DFT results

According to PW91, α-InI3O9 (remark: doubtful: it includes the strain energy of another functional's geometry) has a ΔH_f of -0.51 eV/atom. According to PET-OMat-S (machine-learned potential), NiCu in P-6m2 has a ΔH_f of 0.03 eV/atom. According to r²SCAN, TaSiC2 in Pmm2 (remark: doubtful: it includes the strain energy of another functional's geometry) has a ΔH_f of 0.46 eV/atom. At the r²SCAN level, Sc2GaN3 in Immm (remark: doubtful: it includes the strain energy of another functional's geometry) shows a ΔH_f of -1.49 eV/atom. According to PET-MAD-S 1.6 (machine-learned potential), TiSi4C5 in R3m has a ΔH_f of -0.29 eV/atom. At the PBEsol level, NbSiC2 in R3m shows a ΔH_f of 0.14 eV/atom. According to PET-OMat-S (machine-learned potential), TiCo6Ge4Si2 in P-6m2 has a ΔH_f of -0.39 eV/atom. At the revTPSS level, PtCu2Al in P2/m shows a ΔH_f of -0.41 eV/atom. At the PBEsol level, TiZrO4 in I4_1/a shows a ΔH_f of -3.35 eV/atom. In experiments on TiZrO4 (Pbcn), the formation enthalpy is -2024.1 kJ/mol (298 K). At the SCAN level, TaWS4 in P-6m2 (remark: doubtful: it includes the strain energy of another functional's geometry) shows a ΔH_f of -1.00 eV/atom. According to PBE, CaMnO3 in I4/mcm has a ΔH_f of -2.30 eV/atom. Experiment gives CaMnO3 (Pnma) a formation enthalpy of -1238 kJ/mol (powder). According to PBEsol, MnNi2O4 in Fd-3m (remark: not the ground state) has a ΔH_f of -1.04 eV/atom. At the rev-vdW-DF2 level, NbSbBr in P3m1 shows a ΔH_f of -0.37 eV/atom. At the PBE level, SrPbZr2O6 in Pmm2 shows a ΔH_f of -2.89 eV/atom. According to PBEsol, Al2InGaS6 in P-6m2 has a ΔH_f of -0.60 eV/atom. According to PBEsol, NbWO5 in I4mm has a ΔH_f of -2.28 eV/atom.